We ran GFN1-xTB (tight binding) on AlB5N6 (Cm) (-2.4% biaxial strain in the (100) plane) and found that its V/N is 7 Å^3/atom. We ran DFT (PBE) on a sheet of LiBiCl4 (+1.5% biaxial strain in its plane) (remark: doubtful: the result may have an error that comes from the set-up or the analysis) and found that its longest Cl bond length in the first coordination shell is 2.813 angstrom. We ran DFT (PBE) on SrCaTiSnO6 (I-4) (biaxial ε∥ = -0.5%, (100) plane) (remark: doubtful) and found that its hole effective mass mh* harmonically averaged over directions is 2.160 m_0. When Cd4SnSeTe4 (R3m) is calculated with r2SCAN meta-GGA (remark: doubtful: it includes the strain energy of another functional's geometry), the E_f is -0.4 eV atom⁻¹. We ran HSE06@PBE on W3MoO12 (Pmm2) (-3% biaxial strain in the (001) plane) and found that its calculated minimum direct energy gap is 1.981 eV. When MoVP2 (Imm2) is calculated with MACE-MPA-0 (machine-learned potential), the V/N is 14 Å^3/atom. We ran r2SCAN meta-GGA on SrCaZr2O6 (P4/mmm) and found that its V/N is 14 Å^3/atom. When B2NP (R3m) is calculated with DFT (PBE), the lowest q = 0 optical phonon frequency ν_opt (minus sign if imaginary) is 301.8 cm^-1. We ran PBE+D3(BJ) on TiSnS4 (P3m1) and found that its V/N is 21 Å^3/atom. When InGa3TeSe3 (P3m1) (biaxial ε∥ = -1.5%, (0001) plane) is calculated with r²SCAN+rVV10, the strain energy is 4.174 meV per atom and the direction-averaged in-plane stress σip (positive for tension) is -1.679 GPa. When MgCdC12 (P6/mmm) (at 10 GPa) is calculated with DFT (PBE) (remark: doubtful), the DOS within ~0.4 eV of EF is 0.157 states/eV per atom. When VNbO4 (Cmmm) (in the ferromagnetic phase) is calculated with DFT (PBEsol), the magnetic moment is 0.3 μB/atom. When W3MoSe5Te3 (P3m1) is calculated with DFT-LDA (remark: doubtful: it includes the strain energy of another functional's geometry), the E_f is -0.4 eV atom⁻¹. We ran PET-MAD-S 1.6 (machine-learned potential) on PbGeSi4N8 (R3m) and found that its K0 is 235 GPa. We ran DFT-LDA on gallium nitride (P6_3/mmc) (at 1.5 GPa) and found that its V/N is 14 Å^3/atom. Experiment gives GaN (P63mc) at ambient pressure a volume of 11.52 Å³/atom (diffraction). When HfNiGe (F-43m) is calculated with DFT (PBEsol), the E_f is -0.8 eV atom⁻¹.